Calculated properties

PBE predicts that Pb3C2Ge (space group Cm) (remark: doubtful: it includes the strain energy of another functional's geometry) has a heat of formation of 1.12 eV/atom. MACE-MPA-0 (machine-learned potential) predicts that NbP (space group Fm-3m) (remark: without LO-TO splitting) has a top zone-centre optical mode of 257 cm^-1. Experimentally, NbP (I41md) has a highest zone-centre phonon of 391 cm⁻¹ (single crystal, Raman at room temperature). PET-OMat-S (machine-learned potential) predicts that NbMoCo₂ (space group Cmmm, #65) has a compression modulus of 217 GPa. PBEsol gives PtS (space group P4₂/mmc, #131) ((100) in-plane biaxial strain of +1.5%) a ΔE vs. the undeformed cell of 7.562 meV/atom and a mean biaxial stress (tension positive) of 4.379 GPa. PBE gives ordered Rb₀.₆Na₀.₄Br (space group I4/mmm, #139) a mass density of 3.088 g/cm³, a ⟨dNN⟩ of 3.222 Å, a length of lattice vector a of 4.773 Å, a c-axis length of 33.13 Å and an avg. NN distance at the Rb site (6 neighbors) of 3.388 Å. PBEsol predicts that Al4P3As (space group Amm2) (-1.2% uniaxial strain along [010]) has a directionally averaged hole effective mass (harmonic mean) of 0.325 m₀, a ΔE vs. the undeformed cell of 1.135 meV/atom and a longitudinal stress in uniaxial tension (+) or compression (−) of -1.449 GPa. PBE gives ordered Zr₀.₇₅Ti₀.₂₅N (space group Pmmm, #47) ((010) in-plane biaxial strain of +0.8%) a length of lattice vector a of 3.223 Å, a b of 4.512 Å, a c-axis length of 6.445 Å, a mass density of 6.689 g/cm³, a ⟨dNN⟩ of 2.248 Å and a shortest center-to-vertex distance in the Zr coordination polyhedron of 2.253 Å. PBEsol gives Zn₃SSe₂ (space group I-4m2, #119) (uniaxial strain ∥ [001]: -3%, transverse dimensions constant) (remark: without LO-TO splitting) a top zone-centre optical mode of 303 cm^-1. LDA gives HfZr₂VN₄ (space group Pmm2, #25) (NM calculation) a DOS near EF (about ±0.4 eV) of 0.502 states/eV per atom. PBE predicts that Tl4V2O7 (space group P-3m1) (+1% uniaxial strain along [1-100]) has an average Poisson strain of -0.370 %. LDA predicts that Co5Ag2Cu (space group P3m1) has a calculated band gap Eg of 0.00 eV. SevenNet-l3i5+D3(BJ) (machine-learned potential) predicts that CTi₃O₈ (space group R3m, #160) (remark: without LO-TO splitting) has a top zone-centre optical mode of 1192 cm^-1. PBE+U predicts that Li2MnVF7 (space group Imma) has a largest local spin magnetic moment μ_spin of 4.670 μB. r²SCAN gives Ga₂AlN₃ (space group P3m1, #156) (under biaxial strain of +3% in the (0001) plane, other dimensions fixed) an electron effective mass of 0.19 m₀. PBE gives Li2CSe3 (space group C2/m) (remark: doubtful: the gap is so narrow that the bands may be inverted) an electron effective mass of 0.62 m₀. vdW-DF-cx predicts that TaNbSe5 (space group Cmcm) has an average volume per atom of 39.1 Å³ per atom. SevenNet-l3i5 (machine-learned potential) gives LiAlNi₄Se₈ (space group F-43m, #216) (remark: without LO-TO splitting) a top zone-centre optical mode of 337 cm^-1. r²SCAN gives a free-standing 2D crystal of ZrSe₂ an ionisation energy of 6.02 eV. PBE+D2 gives ZnSnO₂ (space group P4mm, #99) (pressurized to 6 GPa) (remark: doubtful) a directionally averaged hole effective mass (harmonic mean) of 0.490 m₀. PBE predicts that Nb₃GeO₈ (space group P4/mmm, #123) (remark: doubtful) has a DOS near EF (about ±0.4 eV) of 0.382 states/eV per atom. PW91 gives ζ-Mn2N (space group Pbcn) (-1.2% uniaxial strain along [001]) a net spin moment of 1.25 μB/atom. PBEsol predicts that V₂O₂Se (space group I4/mmm, #139) has a ⟨dNN⟩ of 2.166 Å, a length of lattice vector a of 3.400 Å, a c-axis length of 10.56 Å and an avg. NN distance at the V site (4 neighbors) of 1.982 Å. PET-OMAD-S (machine-learned potential) predicts that Zn₃O₂S (space group Imm2, #44) (pressurized to 6 GPa) has an average volume per atom of 13.2 Å³ per atom. SevenNet-0 (machine-learned potential) predicts that PbSiF₆ (space group R-3, #148) has a lowest zone-centre optic mode frequency (negative when imaginary) of 83.23 cm^-1. SevenNet-0 (machine-learned potential) predicts that InGaTiAs₃ (space group P3m1, #156) has a lowest zone-centre optic mode frequency (negative when imaginary) of 35.69 cm^-1. PBE predicts that Ho6Co2Sn (space group Immm) has a length of lattice vector a of 9.351 Å, a b of 9.606 Å and a c-axis length of 9.889 Å. PBE+U predicts that TiSi₂O₆ (space group C222, #21) has an average volume per atom of 16.1 Å³ per atom. r²SCAN predicts that SnGe₂SiO₈ (space group C2/m, #12) ((001) in-plane biaxial strain of -1%) has a length of lattice vector a of 8.694 Å, a b of 5.793 Å, a c-axis length of 4.517 Å, a mass density of 6.133 g/cm³, a ⟨dNN⟩ of 1.834 Å and a shortest center-to-vertex distance in the O coordination polyhedron of 1.763 Å. r²SCAN+rVV10 predicts that Ta₂WCN₂ (space group Pm, #6) has a DOS near EF (about ±0.2 eV) of 0.129 states/eV per atom. PBEsol gives rhombohedral GeTe (under biaxial strain of +3% in the (0001) plane, other dimensions fixed) (remark: without LO-TO splitting) a top zone-centre optical mode of 116 cm^-1. In the lab, unstrained GeTe (rhombohedral, R3m) shows a highest zone-centre phonon of 122 cm⁻¹ (A1 mode, Raman). HSE06@PBE predicts that ordered InSe₀.₂₅S₀.₇₅ (space group Pm, #6) has a calculated band gap Eg of 1.28 eV. GW (G₀W₀@PBE) gives Ge4Se3Te (space group Pm) a calculated band gap Eg of 0.87 eV.